Computed values

PBEsol gives WN in P6₃/mmc an elastic stiffness constant C33 of 823.1 GPa and an elastic stiffness constant C44 of 241.8 GPa.

PBEsol predicts that ScGaO₃ in P6₃/mmc ((0001) biaxial strain, ε = +2%) has a CBM effective mass of 0.37 m0.

PET-OMat-S (machine-learned potential) predicts that FeCoPtNi in Pmmm has an E_form of -0.15 eV atom⁻¹.

PBE predicts that TiTa₂NbC₄ in Cmmm has a V/N of 10.9 Å³/atom.

optB88-vdW gives L12 MnPt3 in Pm-3m (spins alternating (110) planes) a V/N of 15.2 Å³/atom. Experimentally, MnPt3 (Pm-3m) has a volume of 14.83 Å³/atom (diffraction).

HSE06@PBE predicts that Ba₂AlTaO₆ in P4/mmm ((001) biaxial strain, ε = -1%) has a calculated energy gap of 2.77 eV.

PET-OMat-S+D3(BJ) (machine-learned potential) gives AlN in F-43m a V/N of 10.4 Å³/atom. Experimentally, AlN (P63mc) has a volume of 10.43 Å³/atom (diffraction).

SevenNet-0+D3(BJ) (machine-learned potential) predicts that YSi₂NbO₈ in I-4 has a bulk modulus B of 186 GPa.

PBEsol gives Fe₃CoAu₂ in P3m1 a density of states within about 0.2 eV of the Fermi energy of 1.246 states/eV per atom, a spin polarisation near the Fermi level of -72.71 % and a maximum local spin moment of 2.747 Bohr magnetons.

GFN1-xTB (tight binding) gives NbMoS₃Se in P3m1 (under 3 GPa) a density of states within about 0.4 eV of the Fermi energy of 0.514 states/eV per atom.

SevenNet-0 (machine-learned potential) gives InCu3O2 in R-3m (remark: doubtful: it relaxed to a cell whose proportions differ from the given one's by over 8%) a lowest Γ-point phonon frequency excluding acoustic modes (imaginary reported as negative) of 81.44 cm⁻¹.

PET-OMat-S+D3(BJ) (machine-learned potential) gives HgCd₃S₃Se in P3m1 an E_form of -0.52 eV atom⁻¹.

PBE predicts that PbSnSSe in Pmm2 ((001) biaxial strain, ε = -1.5%) has a longest center-to-vertex distance in the S coordination polyhedron of 3.404 Å and a strain perpendicular to the (001) plane of 1.373 %.

PET-MAD-S 1.6 (machine-learned potential) gives HgS₂ in Pa-3 (remark: without LO-TO splitting) a highest optical phonon frequency at Γ of 491 cm⁻¹.

PET-MAD-S 1.6 (machine-learned potential) gives Cd₂HgSeTe₂ in P3m1 ((0001) biaxial strain, ε = +1.5%) a V/N of 33.9 Å³/atom.

PET-OMat-S (machine-learned potential) predicts that an isolated sheet of InS (strained +1.5% along both in-plane axes) (remark: without LO-TO splitting) has a highest optical phonon frequency at Γ of 266 cm⁻¹.

HSE06 gives Al4As3Sb in Pmm2 a calculated minimum direct band gap of 1.584 eV.

PBE gives ordered PdGe₀.₅Si₀.₅ in Pmn2₁ an a-axis lattice constant of 3.468 Å, a lattice parameter b of 5.817 Å, a unit cell dimension c of 6.272 Å, a ρ_calc of 8.229 g/cm³, an avg. NN distance rNN of 2.495 Å and a minimum distance from Si to its nearest neighbors of 2.453 Å.

PET-OMAD-S (machine-learned potential) gives wurtzite MgTe (uniaxial strain ε = +2% along [1-100]) an elastic strain energy of 1.333 meV atom⁻¹ and a uniaxial stress (tension positive) of 0.655 GPa.

MACE-MPA-0 (machine-learned potential) gives AgAuSn in I4mm an E_form of -0.06 eV atom⁻¹.

r2SCAN gives ordered Pd₂Ge₀.₅Si₀.₅ in P-6m2 a density of states within about 0.2 eV of the Fermi energy of 0.438 states/eV per atom.

PET-OMAD-S (machine-learned potential) predicts that Hf₃TaTi₂N₆ in C2/m has a bulk modulus B of 280 GPa.

PBEsol predicts that CdGa2S4 in Fd-3m (on the lattice of CdAl2S4) has a CBM effective mass of 0.50 m0. When unstrained CdGa2S4 (I-4) is measured, the electron mass is 0.19 m_e (single crystal, in the basal plane, 10 K, analysis of measured exciton spectra).

PBE predicts that an isolated sheet of BiSbSeTe₂ (strained -3% along both in-plane axes) (remark: doubtful) has a conduction band minimum below the vacuum level of 4.07 eV.

GLLB-SC predicts that CdZn₃S₃Se in P3m1 has a CBM effective mass of 0.17 m0.

PBEsol gives ScOF in R-3m a lowest Γ-point phonon frequency excluding acoustic modes (imaginary reported as negative) of 182.9 cm⁻¹, a mean high-frequency relative permittivity of 3.977, a n_avg (long-wavelength limit, mean over directions) of 1.994 and a birefringence n∥ − n⊥ relative to the optic axis of -0.122.

PBEsol gives ordered Si₀.₅Ge₀.₅ in R-3m (at the lattice parameters of SiSn) a bulk modulus B of 22 GPa.

LDA gives AuAgSn2 in P-6m2 a density of states within about 0.2 eV of the Fermi energy of 0.388 states/eV per atom.

PBEsol gives Ag2AuAl in P3m1 (at 2.5 GPa) a V/N of 16.1 Å³/atom.

PBE gives HfGeSi in P2 (at 8 GPa) a calculated energy gap of 0.00 eV.

rSCAN predicts that Fe3Pt2Ni3 in P4mm (remark: doubtful: it includes the strain energy of another functional's geometry) has an E_form of -0.19 eV atom⁻¹.

MACE-MPA-0+D3(BJ) (machine-learned potential) predicts that ordered CoGe₀.₅Si₀.₅ in P2₁ (uniaxial strain ε = -1.5% along [100]) has an elastic strain energy of 2.514 meV atom⁻¹ and a uniaxial stress (tension positive) of -4.902 GPa.